Calculated properties

tetragonal HfAgGa2 in #123; HSE06; ΔHf -0.32 eV per atom
Y2AgC in R-3m; WC; N(E) within ~0.2 eV of EF 0.913 states/eV per atom; Fermi-surface average of vF 2.890 10⁵ m/s
tetragonal Li2TlBiO4 in #121; r2SCAN+D4; ΔHf -1.40 eV per atom
tetragonal Ti2Au in #140; r2SCAN+SOC; N(E) within ~0.2 eV of EF 1.303 states/eV per atom
rhombohedral CuSnBiTe in #160; LDA; volume 30.0 Å³ per atom
hexagonal HgScAu2Si2 in #187; HSE06; volume 18.3 Å³ per atom
wurtzite boron nitride, -1.2% uniaxial deformation along [1-100]; GGA-PBEsol; elastic strain energy 2.539 meV/atom; longitudinal stress in uniaxial tension (+) or compression (−) -11.41 GPa
trigonal NbMoS3Se in #156, -0.75% uniaxial deformation along [11-20]; rVV10; volume 19.9 Å³ per atom
rhombohedral SrCaNBr in #160; GGA-PBEsol; calculated Eg^dir 2.054 eV
ScIn2YN4 in C2/m; LDA; calculated bandgap 1.81 eV
monoclinic Cd2PbHgSTe3 in #6; HSE06; ρ_calc 6.118 g/cc; mean nearest-neighbour distance 2.729 angstrom; a 7.491 angstrom; b-axis length 4.696 angstrom; c lattice constant 8.085 angstrom; lattice angle β of the conventional cell 91.02 °
monoclinic NaCd2InSe3S in #8; GGA-PBEsol; volume 28.1 Å³ per atom
Ca3MgRh4N4 in I-42m; r²SCAN; volume 15.2 Å³ per atom
hexagonal ordered HfTa1.5Nb0.5N3 in #187; r2SCAN+rVV10 (remark: doubtful: it includes the strain energy of another functional's geometry); ΔHf -1.54 eV per atom
tetragonal PtNi2Al3 in #123; BEEF-vdW; lowest ω_opt(Γ) (< 0 if imaginary) 89.01 1/cm
tetragonal Ni5SiP in #123; HSE06; ΔHf -0.51 eV per atom
β1-trinickel silicide; HSE12s (remark: without LO-TO splitting); highest phonon wavenumber at q = 0 (without LO–TO splitting) 334 1/cm
orthorhombic ordered Ba0.5Sr0.5SbO2Cl in #38; optB86b-vdW; ΔHf -2.33 eV per atom
orthorhombic Rb2NaAgTiSe4 in #21, external pressure of 8 GPa; r2SCAN50; calculated Eg^dir 4.401 eV
tetragonal LiNi2P2 in #139, (001) plane strained biaxially by +3%; SG4; volume 13.0 Å³ per atom; vs measured: unstrained LiNi2P2 (I4/mmm): volume = 13.04 Å³/atom (diffraction)
η-Mn3N2 in I4/mmm; HSE06; volume 11.3 Å³ per atom
cubic Sr6AlFeO2 in #225, ε = -1.5% along [111], all other strain components zero; r²SCAN (remark: doubtful: the cells may be in different spin or electronic states, so their differences needn't come from the stated change); elastic strain energy -29.77 meV/atom
In5As4Sb in R3m; MACE-MPA-0 (machine-learned potential); lowest ω_opt(Γ) (< 0 if imaginary) 26.56 1/cm
tetragonal CaZnAsN in #129; r²SCAN; ΔHf -0.48 eV per atom
CsCl-type PdIn, +2% (111) biaxial strain, out-of-plane dimension fixed; PET-MAD-S 1.6 (machine-learned potential); lowest ω_opt(Γ) (< 0 if imaginary) 112.2 1/cm
rhombohedral SrCdSn2O6 in #146; WC (remark: doubtful: it includes the strain energy of another functional's geometry); mixing enthalpy with respect to R-3 CdSnO3 and R-3 SrSnO3 -2.989 meV/atom
cubic KTlZn2F6 in #225; optB88-vdW; transverse acoustic velocity vT in polycrystalline form 2.516 km s⁻¹; Debye temperature ΘD from the average sound velocity 346.0 K
monoclinic Eu4PtPd in #12; r²SCAN; lowest ω_opt(Γ) (< 0 if imaginary) 28.84 1/cm
hexagonal YAgAl in #187; HSE06 (remark: doubtful: it includes the strain energy of another functional's geometry); ΔHf -0.47 eV per atom
W4GaGe in P4/mmm; MACE-MPA-0 (machine-learned potential); volume 15.4 Å³ per atom
monoclinic CaMnBr4Cl2 in #5; LDA (remark: doubtful: it includes the strain energy of another functional's geometry); mixing enthalpy with respect to C2 CaMnCl6 and C2 CaMnBr6 -8.348 meV/atom
trigonal Bi2STeBr2 in #156; DD-RSH-CAM; calculated bandgap 1.76 eV